Computed values

orthorhombic EuNH11B2 (Pnma) / DFT-HSE06 / theoretical least direct gap 3.71 eV
Ho2RhSi3 (P63/mmc) / DFT-r2SCAN / formation energy -1.01 eV per atom
tetragonal CuMgGe (I4/mmm) / DFT-r2SCAN / states at the Fermi level 0.24 per eV per atom
tetragonal Rh4ErB4 (P42/nmc) / DFT-r2SCAN / formation energy -0.65 eV per atom
hexagonal Mo3Zn2O8 (P63mc) / DFT-HSE06 / theoretical least direct gap 2.92 eV / theoretical band gap with spin-orbit coupling 2.91 eV [observed: smallest direct gap = 1.9 eV (single crystal, photoelectrochemical photocurrent spectrum), band gap = 1.75 eV (polar hexagonal A2Mo3O8 (kamiokite type), single crystal, optical transmittance)]
tetragonal FePrGe3 (I4mm) / DFT-r2SCAN / net moment without 4f moments 1.06 μB per formula unit / magnetisation without 4f moments 0.13 T / spin polarisation at Fermi level percent without 4f moments 8
tetragonal MoMgSr2O6 (I4/m) / r2SCAN + SOC / valence spin splitting 0.00 meV / valence spin splitting coefficient α 0.00 eV Å / conduction spin splitting 0.00 meV / conduction spin splitting coefficient α 0.00 eV Å
monoclinic ScCs3Cl6 (C2/c) / r2SCAN+rVV10 shifted to the HSE06 gap / refractive index at long wavelengths 1.68 / electronic permittivity 2.83 / refractive index at 589 nm 1.71 / birefringence at long wavelengths 0.006 / birefringence at 589 nm 0.006 / Abbe number 41
tetragonal Pt3CoCa2Ge4 (P-4m2) / DFT-r2SCAN / theoretical band gap with spin-orbit coupling 0.00 eV
tetragonal IrRhYGe2 (I-4m2) / DFT-r2SCAN / states at Fermi level with spin-orbit coupling 0.38 per eV per atom
GdPdZn (P-62m) / DFT-r2SCAN / formation energy -0.71 eV per atom
monoclinic MoTlF6 (C2/m) / r2SCAN+U / mean electron effective mass 16.00 electron masses
NASICON Zr2Na4Si3O12 / DFT-r2SCAN / theoretical least direct gap 5.07 eV
Cs3KTe2 (P-4m2) / r2SCAN + SOC / valence spin splitting 0.00 meV / conduction spin splitting 0.00 meV
CaPdCuZn (R3m) / DFT-r2SCAN / mean Bader charge (Ca) 1.41 e / mean Bader charge (Pd) -1.04 e / mean Bader charge (Cu) -0.41 e / mean Bader charge (Zn) 0.05 e
orthorhombic MnMgF4 (Cmmm) / DFT-HSE06 / theoretical least direct gap 5.15 eV